Simulation summary

Crystal  Space group  System  experiment  Method  Remark  Result
Pb7S4Se3  No. 166  -  -  LDA (VWN)  -  calculated smallest direct gap 0.155 eV
ordered AlAs0.5Sb0.5  No. 160  under uniaxial strain of +3% in the [11-20] direction  -  PBE  -  lattice constant a 4.233 Å; lattice constant c 20.66 Å; density 3.822 g/cm³; mean distance to the nearest neighbour 2.543 Å; shortest distance from Al to its first shell of neighbours 2.489 Å; longest distance from Al to its first shell of neighbours 2.691 Å
ordered W0.5Mo0.5S2  No. 187  under uniaxial strain of -2.4% in the [11-20] direction  -  PBE+D3(BJ)  -  volume 17.1 Å³/atom
2H-tungsten diselenide  -  +1.6% (0001) biaxial strain  unstrained WSe2 (P63/mmc): volume 20.26 Å³/atom (diffraction)  GFN1-xTB (tight binding)  -  volume 19.4 Å³/atom
GeTa2C2Sn  No. 156  -  -  LAK  -  density of states within about 0.2 eV of the Fermi level 0.467 states/eV per atom
ordered Al0.75In0.25N  No. 139  +2.4% strain along the [001] axis, no transverse cell relaxation  -  PBEsol  -  energy relative to the unstrained cell 6.332 meV/atom; uniaxial stress, positive in tension 8.705 GPa
Sc2AlBN4  No. 8  keeping the Ga2AlBN4 lattice  -  PBE  -  mean electron effective mass 1.05 m_e
ordered Si0.5Ge0.5  No. 24  -  -  PBEsol  -  bulk modulus 81 GPa
Au2CdGeSe4  No. 121  -  -  r2SCAN  -  volume 26.1 Å³/atom
B2 ScPd  -  -  a = 3.282 Å (CsCl type)  PBEsol  -  density 7.210 g/cm³; mean distance to the nearest neighbour 2.829 Å; lattice constant a 3.267 Å; mean distance from the Sc site to its 8 nearest neighbours 2.829 Å
NbTi3O8  Pmm2  +6.75% shear strain between [010] and [100]  -  MACE-MPA-0 (machine-learned potential)  -  energy relative to the unstrained cell 6.060 meV/atom; shear stress 1.608 GPa
yttrium niobate (YNbO4)  No. 119  under uniaxial strain of +2% in the [110] direction  -  r2SCAN  doubtful  hole mass (harmonic mean over directions) 2.801 m_e